DFT results

When TaSnTe4 in P2/m is calculated with rev-vdW-DF2 (remark: without LO-TO splitting), the top optical phonon is 166 cm⁻¹.

We ran PET-OMat-S (machine-learned potential) on AgIn in P4/mmm (+3.6% biaxial strain in the (001) plane, other dimensions held) (remark: without LO-TO splitting) and found that its top optical phonon is 98 cm⁻¹.

We ran EAM (force field) on tetrataenite (NiFe) ((001) plane strained biaxially by -1%) (remark: without LO-TO splitting) and found that its top optical phonon is 504 cm⁻¹.

When β-silver bismuth selenide is calculated with GGA-PBEsol (remark: without LO-TO splitting), the top optical phonon is 155 cm⁻¹.

When tetragonal potassium tetrachloropalladate(II) in P4/mmm, tetragonal ((001) plane strained biaxially by -0.75%) is calculated with r²SCAN (remark: without LO-TO splitting), the top optical phonon is 325 cm⁻¹. As measured, unstrained K2PdCl4 (P4/mmm) has a highest zone-centre phonon of 332 cm⁻¹ (powder, far-infrared spectrum).

When hexagonal Li2SO in P63mc, hexagonal is calculated with MACE-MPA-0 (machine-learned potential) (remark: without LO-TO splitting), the top optical phonon is 718 cm⁻¹.

When rock-salt aluminum nitride (sheared by +1.2% between the [001] and [110] axes) is calculated with GGA-PBEsol (remark: doubtful: differences from other cells or methods may come from unequal k-meshes, smearings or other settings; without LO-TO splitting), the top optical phonon is 467 cm⁻¹. As measured, AlN (F-43m) has a highest zone-centre phonon of 646 cm⁻¹ (film, infrared spectroscopic ellipsometry).

We ran GGA-PBEsol on trigonal ordered Hg0.5Zn0.5S0.5Te0.5 in P3m1, trigonal (3 GPa) (remark: without LO-TO splitting) and found that its top optical phonon is 279 cm⁻¹.